GGA-PBEsol run on tetragonal K3CsCl2I2 (I4/mmm) finished: electron effective mass m* = 0.37 m_e
GGA-PBEsol run on (1 0 0)-oriented monoclinic CoMo2S4 surface (C2/m), 11.0-Å-thick slab finished: N(E) within ~0.2 eV of EF = 0.581 states/eV per atom
PET-OMAD-S (machine-learned potential) run on ScInN2 (P4/mmm) finished: atomic volume = 11.9 Å3/atom
GFN1-xTB (tight binding) run on Pt5S2Se8 (P1), neutral S vacancy (site 1 of 2), 30-atom cell finished: N(E) within ~0.4 eV of EF = 0.378 states/eV per atom
SevenNet-l3i5 (machine-learned potential) run on orthorhombic NiCoSi4 (Pmmn), Al replacing Si (Al_Si) (10-fold site), 1 of 16 replaced finished: substitution energy E_sub = -0.29 eV
GGA-PBEsol run on HfZrCN (R-3m) finished: lattice parameter along the a axis = 3.241 Å, c lattice constant = 31.77 Å
GGA-PBEsol run on CoNi3Al4 (Im-3m), neutral Al vacancy, 32-atom cell (remark: doubtful) finished: total spin magnetic moment of the cell = 2.988 μB
vdW-DF-C09 run on Ti2RuAl (P4/mmm), Ga substituting for Al, 25% Ga (remark: doubtful: the average over energy may be far from the value at the Fermi level itself, and can even change the other way) finished: N(E) within ~0.4 eV of EF = 0.813 states/eV per atom
GGA-PBEsol run on NiTh, slab model of the (100) surface, t ≈ 14 Å, outermost Th atoms replaced with La finished: nearest-neighbor distance averaged over all atoms = 2.696 Å, height difference Δz between the highest and lowest atoms = 12.79 Å, nearest-neighbour distance from a substitution site to the rest of the slab = 2.736 Å
GGA-PBE run on (11-20)-oriented trigonal Al2InP3 surface (P3m1), 6.0-Å-thick slab finished: surface energy per unit area = 0.79 J/m^2
HSE run on CdZnSe2 (Cm), (010) surface, 8.3 Å film finished: calculated minimum vertical band gap = 2.768 eV [experiment: bulk CdZnSe2 (alloy, F-43m): band gap = 2.1 eV (experimental value quoted from Adachi's 2009 compilation)]
PET-OMAD-S (machine-learned potential) run on tetragonal Ga2Au (I4/mcm) finished: atomic volume = 17.6 Å3/atom [experiment: Ga2Au (Fm-3m): volume = 18.57 Å³/atom (diffraction)]
GGA-PBEsol run on (0 1 0)-oriented monoclinic Ti2BC surface (P21/m), 9.1-Å-thick slab finished: N(E) within ~0.2 eV of EF = 0.513 states/eV per atom
r²SCAN run on tetragonal TiHf2C3 (I4/mmm) finished: atomic volume = 11.8 Å3/atom
PBE+D3(BJ) run on tetragonal CdTeMoO6 (P-421m) finished: calculated energy gap = 3.09 eV [experiment: band gap = 3.59 eV (tetragonal)]
GGA-PBEsol run on Si2GeN4 (P21/m), S substituting for N (site 2 of 4), 1 in 16 (remark: doubtful) finished: substitution energy E_sub = 4.43 eV
GGA-PBEsol run on (10-10)-oriented WZ InP surface, 14.5-Å-thick slab finished: conduction band minimum below the vacuum level = 4.38 eV [experiment: InP (F-43m): electron affinity = 4.4 eV (300 K)]
GGA-PBEsol run on tetragonal ordered ZnSe0.5S0.5 (P-4m2), +2% biaxial strain in the (001) plane finished: calculated largest energy gap near the Fermi level = 1.447 eV, calculated energy of the lowest unoccupied state relative to the highest occupied state = 1.447 eV
r²SCAN+rVV10 run on (1 0 0)-oriented tetragonal ordered Mg0.2Zn0.8S surface (I-4), 12.8-Å-thick slab finished: conduction band minimum below the vacuum level = 4.20 eV
PBE+D3(BJ) run on monoclinic ordered W0.5Mo0.5S2 (C2/m), freestanding sheet, 4L finished: nearest-neighbor distance averaged over all atoms = 2.403 Å, height difference Δz between the highest and lowest atoms = 21.45 Å, average layer spacing d_avg = 6.103 Å
GGA-PBEsol run on (1 1 0)-oriented β-Sn surface (I41/amd), 10.3-Å-thick slab finished: surface energy per unit area = 0.63 J/m^2 [experiment: Sn (I41/amd): mean surface energy = 0.673 J/m² (at melting point, in vacuum, zero creep)]
GGA-PBE run on (0 1 0)-oriented orthorhombic Nb2O5 surface (Pmmn), 6.4-Å-thick slab finished: calculated minimum vertical band gap = 2.864 eV [experiment: bulk Nb2O5 (orthorhombic T-phase, Pbam): band gap = 3.42 eV (powder, UV-vis spectroscopy)]
WC run on (0 0 1)-oriented B1 AgCl surface, 10.9-Å-thick slab finished: conduction band minimum below the vacuum level = 4.51 eV [experiment: AgCl (Fm-3m): electron affinity = 3 eV]
GGA-PBEsol run on (0 1 0)-oriented orthorhombic ordered Sc0.6In0.4N surface (Immm), 4.6-Å-thick slab finished: surface energy per unit area = 1.04 J/m^2